First-principles data

Calculations on the (100) surface of CaNi2O5 (Pmmn) (5.4 Å film) with r2SCAN meta-GGA yield a max. atomic spin moment m_s of 0.734 Bohr magnetons.
With HSE06 hybrid DFT, we obtain for hexagonal LiO (P63/mmc) a theoretical widest band gap in the vicinity of the Fermi level of 4.452 eV and a theoretical energy gap between occupied and unoccupied states of 4.452 eV. Measurements on it find an optical gap of 3.0 eV (powder, 295 K, UV/Vis diffuse reflectance).
With DFT-LDA, we obtain for In3Te4 (R-3m) a density of states within about 0.4 eV of the Fermi energy of 0.250 states/eV per atom.
Calculations on a Zn-for-Pd substitution (12-fold site) in Au1 Pd8 Sn6 (R-3, No. 148) (1 in 16) with DFT (PBEsol) yield a ΔE_sub of -0.26 eV.
With AM05, we obtain for the (010) surface of ZrTi2Nb6 (C2/m) (6.9 Å film) a density of states within about 0.2 eV of the Fermi energy of 1.423 states/eV per atom.
With r2SCAN meta-GGA, we obtain for Ba5 Mg4 Sr1 (P4/mmm, No. 123) a density of states within about 0.4 eV of the Fermi energy of 1.010 states/eV per atom.
Calculations on B3 O15 P3 Pb1 Sr2 (C2, No. 5) with r2SCAN meta-GGA (remark: doubtful) yield a direction-averaged hole mass m_h (harmonic mean) of 1.673 m_e.
With MGGAC, we obtain for the (11-20) In6 Pd2 Rh1 surface (P-3m1, No. 164) (6.7 Å film) a theoretical band gap E_g of 0.00 eV.
With DFT (PBEsol), we obtain for neutral antisite Sb on the As sublattice (next to 1 Ga and 3 In) in As2 Ga1 In6 Sb5 (Cm, No. 8) (42-atom cell, from the pure elements) an E_form of 0.24 eV.
With HSE06+D3, we obtain for Bi2 I2 S1 Se1 (Pm, No. 6) an average interlayer spacing of 6.898 angstrom.
With HSE06 hybrid DFT, we obtain for Zr4InGe (P4/mcc) a heat of formation of -0.52 eV/atom.
Calculations on a Li-for-Mg substitution in Hf2 In3 Mg1 (Cmmm, No. 65) (1 in 6) with DFT (PBEsol) yield a density of states within about 0.4 eV of the Fermi energy of 0.375 states/eV per atom.
With HSE06 hybrid DFT, we obtain for the (010) Ag1 O8 Sc1 Te2 surface (Cmmm, No. 65) (10.7 Å film) (remark: doubtful: it includes the strain energy of another functional's geometry) a surface energy γ of 0.16 J m-2.
With SOGGA, we obtain for the (010) Rh1 Ru5 surface (Cm, No. 8) (8.1 Å film) a WF of 4.47 eV.
With DFT (PBEsol), we obtain for Cu1 Ga1 In1 Te4 (P222, No. 16) a V/N of 30.1 Å³/atom.
With r2SCAN meta-GGA, we obtain for a Ge-for-Ga substitution in As2 Ga4 N1 P1 (I-42m, No. 121) (1 in 16) (remark: doubtful) a ΔE_sub of 1.45 eV.
Calculations on an Au-for-Fe substitution in L12 Fe3Pt (1 in 24) with r2SCAN meta-GGA (remark: doubtful: the cells may differ in a second way, such as a distortion that only some of them made, so their differences needn't come from the stated change) yield a ΔE_sub of 0.30 eV.
Calculations on a neutral Bi-on-Sn antisite in In5Sn2Bi4 (P2/m) (33-atom cell) with HSE06 hybrid DFT yield a density of states within about 0.4 eV of the Fermi energy of 0.416 states/eV per atom.
With MACE-MPA-0 (machine-learned potential), we obtain for a C-for-Ge substitution in Ge1 Se2 (I-42d, No. 122) (1 in 10) a ΔE_sub of 3.20 eV.
With BLYP, we obtain for Au substituting for Cu in CoNiCuAl2 (P3m1) (1 in 6) a density of states within about 0.4 eV of the Fermi energy of 0.583 states/eV per atom.
Calculations on an Au-for-Al substitution in Al1 Pd2 (Pnma, No. 62) (1 in 8) with r2SCAN meta-GGA (remark: doubtful: it includes the strain energy of another functional's geometry) yield a ΔE_sub of 2.41 eV.
With HSE06 hybrid DFT, we obtain for Mn3Fe3Ni4 (P4/mmm) a theoretical band gap E_g of 0.00 eV.
With MS0, we obtain for an I-for-Te substitution (site 1 of 5) in Cd4 Mg2 Se1 Te5 (P3m1, No. 156) (1 in 15) (remark: doubtful: the moment doesn't fit the electron count, so bands are partly filled on this k-mesh) a net spin magnetisation per cell of 0.555 Bohr magnetons and a max. atomic spin moment m_s of 0.033 Bohr magnetons.
Calculations on the (110) cubic BAs surface (F-43m, No. 216) (16.9 Å film) with DFT (PBEsol) yield a theoretical band gap E_g of 0.21 eV. In experiments on BAs (cubic, F-43m), the band gap is 2.1 eV (single crystal, (110) face, approximate, interior of cleaved surface, p-type, possible tip-induced band bending, scanning tunnelling spectroscopy).
Calculations on Ir1 La1 Rh1 Sb2 (P4/nmm, No. 129) with PBEsol+DMFT yield a theoretical band gap E_g of 0.00 eV.
Calculations on Al1 Co1 Gd3 S7 (P63, No. 173) with AM05+U yield a max. atomic spin moment m_s of 6.890 Bohr magnetons.
With BEEF-vdW, we obtain for the (110) surface of MoMn2Ga (Fm-3m) (8.2 Å film) (remark: doubtful) a WF of 4.68 eV.
Calculations on the (110) surface of NiAl4 (I4/mmm) (5.9 Å film) with DFT-LDA yield a surface energy γ of 1.50 J m-2.
Calculations on a Cl-for-Se substitution in Ba2 Se1 Te1 (Pmmn, No. 59) (1 in 8) with SevenNet-l3i5+D3(BJ) (machine-learned potential) yield a ΔE_sub of -1.14 eV.
Calculations on Hf1 Te4 Ti1 (P-3m1, No. 164) with HSE06+D3(BJ) yield a density of states within about 0.4 eV of the Fermi energy of 0.275 states/eV per atom.
Calculations on the (100) Ga1 Ni3 Pt4 surface (I4/mmm, No. 139) (3.8 Å film) with HSE12s (remark: doubtful: the cells may be in different spin or electronic states, so their differences needn't come from the stated change) yield a density of states within about 0.2 eV of the Fermi energy of 0.338 states/eV per atom, a near-E_F spin polarization of -4.00 % and a max. atomic spin moment m_s of 1.757 Bohr magnetons.
With SevenNet-l3i5 (machine-learned potential), we obtain for Bi1 Lu1 O4 (C2/c, No. 15) a modulus of rigidity (Hill average) of 50.53 GPa, an isotropic Young's modulus in the Voigt–Reuss–Hill (VRH) scheme of 132.1 GPa, a ν_H of 0.307, a longitudinal wave velocity of the polycrystalline aggregate of 4.364 km/s, a transverse wave speed c_T in a polycrystalline solid of 2.304 km/s and a θ_D^el of 325.9 K.